DFT results

Ta4GeSn3 (Cm) / PET-OMat-S (machine-learned potential) / cell volume per atom 20 A^3/atom
Si2STe3 (Cm) / r²SCAN+D3(BJ) / cell volume per atom 33 A^3/atom
CaAu2P (Cm) / rev-vdW-DF2 / cell volume per atom 22 A^3/atom
Gd2ScInO (P4/mmm) / DFT-HSE06 (remark: not the ground state) / cell volume per atom 21 A^3/atom
barium telluride (BaTe) (R3m) / PET-OMat-S (machine-learned potential) / cell volume per atom 45 A^3/atom; vs experimental value: BaTe (Fm-3m): volume = 42.62 Å³/atom (diffraction)
Zr2NbCo2 (Immm), +2.4% biaxial strain in the (001) plane / DFT-r2SCAN / cell volume per atom 17 A^3/atom
Ga3AlNAs3 (Pm) / GFN1-xTB (tight binding) / cell volume per atom 20 A^3/atom
In2Ga2P3As (P3m1) / PET-MAD-S 1.6 (machine-learned potential) / cell volume per atom 24 A^3/atom
TaW4 (R-3m) / r²SCAN+SOC / cell volume per atom 16 A^3/atom
Cs2Li2SeTe (P4mm) / MS-PBEl / cell volume per atom 34 A^3/atom
AlB2N3 (Cm), at 10 GPa / rev-vdW-DF2 / cell volume per atom 8 A^3/atom
NiAgAl (Cmcm) / DFT-r2SCAN (remark: doubtful: it relaxed to a cell whose proportions differ from the given one's by over 8%) / cell volume per atom 14 A^3/atom
C40 titanium disilicide / DFT-PBEsol / cell volume per atom 14 A^3/atom; vs experimental value: TiSi2 (Fddd): volume = 14.14 Å³/atom (diffraction)
TiSn3S6Te2 (P3m1) / rVV10 / cell volume per atom 25 A^3/atom
Ru2Pt3Ag (P4/mmm) / DFT-HSE06 / cell volume per atom 15 A^3/atom
HfTi2S5Se (P3m1) / DFT (LDA) / cell volume per atom 19 A^3/atom
Zn5CdTe6 (P31m) / PET-OMAD-S (machine-learned potential) / cell volume per atom 29 A^3/atom
Ge3Pb5 (R3m) / DFT-PBEsol / cell volume per atom 34 A^3/atom
LuSbO4 (I41/a) / DFT-PBEsol / cell volume per atom 12 A^3/atom
NaK3S2 (P-4m2) / DFT-HSE06 / cell volume per atom 32 A^3/atom
Ag10InSn (C2/m), +3% biaxial strain in the (001) plane / DFT-PBEsol / cell volume per atom 18 A^3/atom
HfZrPtS6 (P3m1) / r²SCAN+rVV10 / cell volume per atom 21 A^3/atom
GaBP2 (P3m1) / DFT (LDA) / cell volume per atom 15 A^3/atom
Cd2HgMgTe4 (Pmm2) / MACE-MPA-0 (machine-learned potential) / cell volume per atom 36 A^3/atom
MoV2S6 (R-3), +1.6% uniaxial strain along [11-20] / r²SCAN+rVV10 / cell volume per atom 18 A^3/atom
YRu2GaSi (I4mm) / DFT-r2SCAN / cell volume per atom 17 A^3/atom
rhombohedral aluminum carbide, -1% biaxial strain in the (10-10) plane / DFT-PBEsol / cell volume per atom 11 A^3/atom; vs experimental value: unstrained Al4C3 (R-3m): volume = 11.42 Å³/atom (diffraction)
RaGa2H6 (R3m) / HSE06+D3(BJ) / cell volume per atom 16 A^3/atom
Mg4RhPd (P4/mmm) / SCAN+rVV10 / cell volume per atom 17 A^3/atom
AuC2N3 (Cmcm) / HSE06+D3 / cell volume per atom 15 A^3/atom
BaRh3B2 (P6/mmm), -1% biaxial strain in the (0001) plane / optB88-vdW / cell volume per atom 14 A^3/atom
AuGaSe2 (P-4m2) / PBEsol+D3(BJ) / cell volume per atom 24 A^3/atom